Calculated properties

formula  space group  case  method  remark  result  measured
Ru$_{2}$PtNi  Cmmm  under biaxial strain of +2.4% in the (100) plane  HSE06 hybrid DFT  -  density of states within about 0.2 eV of the Fermi energy 0.956 states/eV per atom; average Fermi velocity 5.047 10⁵ m/s; energy relative to the unstrained structure 21.26 meV per atom; average in-plane stress (σ$_{xx}$ + σ$_{yy}$)/2 (tensile > 0) 9.872 GPa  -
Ta$_{4}$NbMoC$_{3}$  P3m1  -  HSE06 hybrid DFT  -  calculated band gap 0.0 eV  -
Ta3Pd2  I4/mmm  +2% biaxial strain in the (001) plane  r2SCAN meta-GGA  -  softest optical mode frequency at q = 0 (negative if unstable) 95.70 cm-1  -
Mg$_{2}$Cd$_{4}$ZnS$_{7}$  R3m  using the Mg$_{2}$Cd$_{4}$ZnSe$_{7}$ cell parameters  HSE06 hybrid DFT  -  calculated band gap 2.1 eV  -
Sr$_{3}$Fe$_{2}$O$_{5}$  Immm  at p = 4 GPa  DFT (PBEsol)  -  net magnetic moment μ 0.5 μ_B/atom  -
Pb3SSe2  C2/c  -  BEEF-vdW  -  calculated band gap 0.6 eV  -
theta-MnN  I4/mmm  -1.5% uniaxial strain along [110]  AM05  -  net magnetic moment μ 0.0 μ_B/atom  -
LaSb$_{2}$O$_{4}$Br  P4/mmm  -  r2SCAN meta-GGA  -  effective mass of electrons 0.27 m_e  -
NaBiTi2O6  Pmm2  -  DFT (PBEsol)  doubtful: it relaxed to a cell whose proportions differ from the given one's by over 8%  calculated min. direct gap 2.899 eV  Bi0.5Na0.5TiO3 (rhombohedral perovskite, R3c): band gap = 3.07 eV (powder, UV-vis absorption)
Na$_{4}$AuHCl$_{2}$  P2/m  -  r²SCAN0  -  calculated band gap 3.7 eV  -
SnGeP2  I-42d  -  DFT-LDA  -  softest optical mode frequency at q = 0 (negative if unstable) 61.54 cm-1  -
AlBN$_{2}$  P3m1  at p = 2 GPa  GLLB-SC  -  calculated min. direct gap 7.294 eV  -
GaBP$_{2}$  P3m1  -  DFT-LDA  -  effective mass of electrons 0.32 m_e  -
ordered Cu$_{2}$Al$_{0.5}$Ga$_{0.5}$S$_{3}$  Cm  under biaxial strain of +1.2% in the (001) plane  r2SCAN meta-GGA  -  d$_{max}$ from Al to its first coordination shell 2.296 Å; strain perpendicular to the (001) plane -0.902 %  -
Zr$_{3}$In  P6$_{3}$/mmc  -  DFT (PBEsol)  -  E$_{form}$ -0.3 eV/atom  -
wurtzite ZnO  P63mc  +1.2% biaxial strain in the (10-10) plane  DFT (PBEsol)  without LO-TO splitting  highest optical phonon frequency at Γ 524 cm-1  unstrained ZnO (P63mc): highest zone-centre phonon = 551.7 cm⁻¹ (single crystal, 10 K, inelastic neutron scattering)